First-principles data

Calculations on HSeY in P-6m2, No. 187 (biaxial ε_∥ = +0.5%, (0001) plane) with DFT-PBE yield a unit cell dimension a of 3.863 Å, a length of lattice vector c of 3.909 Å, a mass density of 5.551 g/cm^3, a mean nearest-neighbour distance of 2.475 Å, a shortest Y–neighbor distance in the first coordination shell of 2.230 Å and a largest Y–ligand distance in the first coordination shell of 2.230 Å. As measured, unstrained HSeY (P-6m2) has a = 3.833 Å.
Calculations on MgZn2O3 in P63mc (+0.8% uniaxial strain along [1-100]) with DFT-PBEsol yield a unit cell dimension a of 3.273 Å, a length of lattice vector c of 15.46 Å, a mass density of 4.729 g/cm^3, a mean nearest-neighbour distance of 1.975 Å, a shortest Zn–neighbor distance in the first coordination shell of 1.978 Å and a largest Zn–ligand distance in the first coordination shell of 1.987 Å.
Calculations on MoO9W2 in Cmmm, No. 65 (biaxial ε_∥ = +2.4%, (001) plane) with DFT-PBEsol yield a unit cell dimension a of 7.585 Å, a lattice parameter b of 13.10 Å, a length of lattice vector c of 3.792 Å, a mass density of 5.354 g/cm^3, a mean nearest-neighbour distance of 1.917 Å and a shortest Mo–neighbor distance in the first coordination shell of 1.896 Å.
Calculations on WCrTe4 in P-6m2 (-2.4% biaxial strain in the (0001) plane) with rev-vdW-DF2 yield a unit cell dimension a of 3.494 Å.
With DFT-PBEsol, we obtain for N8TeWZn6 in Pm, No. 6 (uniaxial strain ε = -2.4% along [001]) a unit cell dimension a of 5.368 Å, a lattice parameter b of 6.590 Å, a length of lattice vector c of 5.514 Å, a mass density of 6.945 g/cm^3, a mean nearest-neighbour distance of 1.951 Å and a shortest N–neighbor distance in the first coordination shell of 1.870 Å.
Calculations on CsCl-type CoHf (under 4 GPa) with DFT-PBEsol (remark: not the ground state) yield a unit cell dimension a of 3.088 Å, a mass density of 13.39 g/cm^3, a mean nearest-neighbour distance of 2.674 Å, a shortest Co–neighbor distance in the first coordination shell of 2.674 Å, a largest Co–ligand distance in the first coordination shell of 2.674 Å and a relative volume variation of -2.223 %. As measured, CoHf (primitive cubic, Pm-3m) at ambient pressure has a = 3.165 Å (powder, mechanically alloyed).
Calculations on GeSi2 in P3m1, No. 156 (uniaxial strain ε = +2% along [0001]) with DFT-PBEsol yield a unit cell dimension a of 3.880 Å, a length of lattice vector c of 9.718 Å, a mass density of 3.377 g/cm^3, a mean nearest-neighbour distance of 2.385 Å, a shortest Ge–neighbor distance in the first coordination shell of 2.393 Å and a largest Ge–ligand distance in the first coordination shell of 2.433 Å.
Calculations on BaCaO6Ti2 in Imm2, No. 44 with DFT-PBEsol yield a unit cell dimension a of 5.559 Å, a lattice parameter b of 7.802 Å, a length of lattice vector c of 5.648 Å, a mass density of 5.005 g/cm^3, a mean nearest-neighbour distance of 2.020 Å and a shortest O–neighbor distance in the first coordination shell of 1.861 Å.
With DFT-PBEsol, we obtain for In6Sn in C2/m, No. 12 a unit cell dimension a of 22.48 Å, a lattice parameter b of 4.962 Å, a length of lattice vector c of 3.243 Å, a mass density of 7.438 g/cm^3, a mean nearest-neighbour distance of 3.197 Å and a β (conventional cell) of 94.52 °.
Calculations on Na3O4V in I-42m, No. 121 with DFT-PBEsol yield a unit cell dimension a of 4.999 Å, a length of lattice vector c of 9.506 Å, a mass density of 2.571 g/cm^3, a mean nearest-neighbour distance of 1.938 Å, a shortest V–neighbor distance in the first coordination shell of 1.722 Å and a largest V–ligand distance in the first coordination shell of 1.722 Å. Measurements on Na3O4V (cubic) find a density of 2.722 g/cm³.
Calculations on GaIn3Se4 in Pm, No. 6 with PBE+D3(BJ) yield a unit cell dimension a of 6.883 Å, a lattice parameter b of 3.964 Å, a length of lattice vector c of 16.47 Å, a mass density of 5.397 g/cm^3, a mean nearest-neighbour distance of 2.589 Å and a β (conventional cell) of 90.10 °.
Calculations on Mg2SnGeO6 in R3 with DFT (r2SCAN) yield a unit cell dimension a of 5.113 Å, a length of lattice vector c of 13.75 Å, a mass density of 5.376 g/cm^3 and a mean nearest-neighbour distance of 1.948 Å.
Calculations on GeNi3O4 in Cm, No. 8 (uniaxial strain ε = -2% along [001]) with rev-vdW-DF2 yield a unit cell dimension a of 4.273 Å, a lattice parameter b of 4.167 Å, a length of lattice vector c of 8.979 Å, a mass density of 6.644 g/cm^3, a mean nearest-neighbour distance of 1.981 Å and a shortest O–neighbor distance in the first coordination shell of 1.941 Å.
With DFT-PBEsol, we obtain for CN2Ta3 in P-3m1, No. 164 a unit cell dimension a of 2.952 Å, a length of lattice vector c of 17.36 Å, a mass density of 14.77 g/cm^3 and a mean nearest-neighbour distance of 2.223 Å.
Calculations on BCo3Mo3 in Fd-3m, No. 227 with DFT-PBE yield a unit cell dimension a of 11.12 Å.
Calculations on CSiTiV in R3m, No. 160 (under 6 GPa) with DFT-PBE yield a unit cell dimension a of 2.940 Å, a length of lattice vector c of 19.14 Å, a mass density of 4.828 g/cm^3, a mean nearest-neighbour distance of 2.180 Å and an avg. NN distance at the V site (3 neighbors) of 2.019 Å.
Calculations on AlAuPtRu in Pmmm, No. 47 (under 9 GPa) with DFT-PBEsol yield a unit cell dimension a of 3.983 Å, a lattice parameter b of 3.645 Å, a length of lattice vector c of 3.901 Å, a mass density of 15.25 g/cm^3, a mean nearest-neighbour distance of 2.670 Å and an avg. NN distance at the Ru site (12 neighbors) of 2.719 Å.
Calculations on Ba3FeN3 in P63/m, No. 176 (biaxial ε_∥ = -1.5%, (0001) plane) with DFT-PBEsol yield a unit cell dimension a of 7.842 Å, a length of lattice vector c of 5.634 Å, a mass density of 5.643 g/cm^3, a mean nearest-neighbour distance of 2.181 Å, a shortest Fe–neighbor distance in the first coordination shell of 1.719 Å and a largest Fe–ligand distance in the first coordination shell of 1.719 Å.
With PBE+U, we obtain for YHgCr3O8 in P63mc a unit cell dimension a of 6.068 Å and a length of lattice vector c of 10.37 Å.
With DFT-PBE, we obtain for CoMoSi in P-62m, No. 189 (uniaxial strain ε = -1.5% along [11-20]) a unit cell dimension a of 6.014 Å, a length of lattice vector c of 3.656 Å, a mass density of 8.026 g/cm^3, a mean nearest-neighbour distance of 2.361 Å, a shortest Mo–neighbor distance in the first coordination shell of 2.487 Å and a largest Mo–ligand distance in the first coordination shell of 3.141 Å.
With DFT-PBE, we obtain for Fe3Ni3Si2 in Pmmm, No. 47 (biaxial ε_∥ = -1%, (100) plane) a unit cell dimension a of 3.496 Å, a lattice parameter b of 3.603 Å, a length of lattice vector c of 7.042 Å, a mass density of 7.485 g/cm^3, a mean nearest-neighbour distance of 2.472 Å and a shortest Fe–neighbor distance in the first coordination shell of 2.461 Å.
Calculations on AlBi2O6Ti in Fm-3m, No. 225 with DFT (r2SCAN) yield a unit cell dimension a of 7.711 Å, a mass density of 8.531 g/cm^3, a mean nearest-neighbour distance of 2.066 Å, a shortest O–neighbor distance in the first coordination shell of 1.893 Å and a largest O–ligand distance in the first coordination shell of 1.962 Å.
Calculations on O6PbSrZr2 in Pmm2, No. 25 (uniaxial strain ε = -2.4% along [010]) with DFT-PBE yield a unit cell dimension a of 4.164 Å, a lattice parameter b of 8.148 Å, a length of lattice vector c of 4.344 Å, a mass density of 6.459 g/cm^3, a mean nearest-neighbour distance of 2.147 Å and a shortest Pb–neighbor distance in the first coordination shell of 2.515 Å.
With DFT-PBE, we obtain for GeSi4 in C2/m, No. 12 (uniaxial strain ε = +1% along [010]) a unit cell dimension a of 12.92 Å, a lattice parameter b of 3.947 Å, a length of lattice vector c of 9.537 Å, a mass density of 2.907 g/cm^3, a mean nearest-neighbour distance of 2.378 Å and a shortest Si–neighbor distance in the first coordination shell of 2.367 Å.